Computed values

formula	symmetry	experiment	functional	mean atomic volume [Å³ per atom]
La$_2$Ni$_2$Cd$_3$	Cmmm	-	DFT-r2SCAN	23
Ba2TiS4	Pnma	volume 27.27 Å³/atom (diffraction)	r2SCAN+rVV10	27
LiMgNiZnGa$_2$	P3m1	-	DFT-r2SCAN	15
Sr$_2$Rh$_5$B$_4$	Fmmm	volume 14.64 Å³/atom (diffraction)	DFT-r2SCAN	14
thorium nitride chloride (ThNCl)	P4/nmm	-	DFT-r2SCAN	20
Sr$_4$Bi$_2$O	I4mm	-	r2SCAN+rVV10	31
SrInBi2	P4/mmm	-	DFT-r2SCAN	31
VNiAs	Pnma	-	r2SCAN+rVV10	13
CuBe$_2$GaTe$_4$	I$\bar{4}$	-	DFT-HSE06	25
Cd$_3$Te$_2$S	Cmc2$_1$	-	r2SCAN+rVV10	31
lutetium oxysulphide (Lu$_2$O$_2$S)	P$\bar{3}$m1	-	DFT-r2SCAN	15
Tl$_2$PdSe$_2$	Pbam	-	DFT-r2SCAN	26